Computed values

Within PET-OMat-S (machine-learned potential), Ba8Ir4CuAu3 (#160) is found to have a volume of 38.8 Å^3/atom.
tetragonal ZrO2 was studied in WC, where its volume equals 11.1 Å^3/atom. Experiment gives it a volume of 11.13 Å³/atom (diffraction).